Computed values

According to r2SCAN+U, MnIr2O5 (manganese iridium oxide) [P63/mmc, hexagonal] has a crystallographic density D_x of 9.66 g cm⁻³, an E_hull (compound itself excluded from the hull) of 259 meV per atom and a D(E_F) of 0.54 per eV per atom.

At the r2SCAN+rVV10 level, MgVN2 (magnesium vanadium nitride) [P21/c, monoclinic] (remark: the magnetic order is undecided) shows a net magnetization of 0.2 μB per atom.

According to r²SCAN, the (10-1) surface of Zr12Nb3Ni15In10Bi5 [C2] (no spin) has a surface energy per unit area of 1.6 J/m2.

According to r²SCAN, Mo2Mn4Zn4GaAl2B2 [Cmmm, orthorhombic] has a calculated energy gap of 0.0 eV.

At the r²SCAN level, TbTiTaN4 (terbium titanium tantalum nitride) [Pnma, orthorhombic] shows a volume of 12 Å³ per atom.

At the r²SCAN level, Sr3TaO5 [P4/mbm] (remark: the magnetic order is undecided) shows a net magnetization of 0.0 μB per atom.

At the diffusion Monte Carlo on cohesion (with LDA's fixed nodes) level, Si3BC3S [P-3m1, trigonal] shows a DMC cohesive energy of 6.10 eV atom⁻¹.

According to r²SCAN, Re2CN3 [P21, monoclinic] has a ΔH_f of 0.4 eV atom⁻¹.

According to r2SCAN+U, diiron nickel tetraoxide [I212121, orthorhombic] has a net magnetization of 0.0 μB per atom. Experimentally, NiFe2O4 (inverse spinel, Fd-3m) has a saturation moment per atom of 0.343 μB (0 K).

According to r²SCAN, Cu2MoO6 (copper molybdenum oxide) [C2, monoclinic] has a net magnetization of 0.0 μB per atom.

According to r²SCAN, the (201) facet of W2Fe6C (tungsten iron carbide) [Pmmm, orthorhombic] has an electron work function of 4.8 eV.

At the r2SCAN+rVV10 level, NiGa2Sb3 [P3m1] shows a ΔH_f of 0.0 eV atom⁻¹.

At the r²SCAN level, Pt3Sb (platinum antimonide) [Pm-3m, cubic] shows a center of gravity of the occupied Pt d-projected DOS of -3.73 eV.

At the r²SCAN level, Sr2Mn2P2NH [Cmcm, orthorhombic] shows a crystallographic density D_x of 4.08 g cm⁻³, an E_hull (compound itself excluded from the hull) of 103 meV per atom and a cohesive energy of 3.85 eV atom⁻¹.

According to r2SCAN+rVV10, Zr3Se5 (zirconium selenide) [P-1, triclinic] (no spin) has a ΔH_f of -1.6 eV atom⁻¹.

At the r2SCAN+rVV10 level, YCu5O4 (yttrium copper oxide) [C2/c, monoclinic] shows a net magnetization of 0.0 μB per atom.

At the r2SCAN+U level, lithium iron(III) diphosphate [P-1, triclinic] shows a largest site-resolved magnetic moment of 3.51 Bohr magnetons, a magnetisation μ_0M of 0.00 T and an energetic preference for ferromagnetism over the lowest-lying alternative ordering of -2.3 meV per magnetic atom. In experiments on LiFeP2O7 (P21), the ordered moment is 4.6 μB (for Fe, at 1.5 K).

At the r²SCAN level, Na2CaMoO4 [Pmn21] shows a modulus of rigidity of 29 GPa and a modulus of elasticity of 77 GPa.

At the r²SCAN level, Ba2Sb2O5 [Pnma, orthorhombic] shows a modulus of rigidity of 20 GPa and a modulus of elasticity of 52 GPa.

According to r²SCAN, PtWCl6 (platinum tungsten chloride) [C2/m, monoclinic] has a net magnetization of 0.0 μB per atom.

According to r2SCAN+rVV10, Cr2Se2IBr [Pm] has a modulus of rigidity of 18 GPa and a modulus of elasticity of 46 GPa.

At the r²SCAN level, W4B (tungsten boride) [Pmmm, orthorhombic] shows a ΔH_f of 0.0 eV atom⁻¹.

At the r²SCAN level, the (20-21) facet of tungsten tetraboride [P63/mmc, hexagonal] shows an electron work function of 5.2 eV.

At the r²SCAN level, Cu2VO5 [Pnnm] shows a volume of 13 Å³ per atom.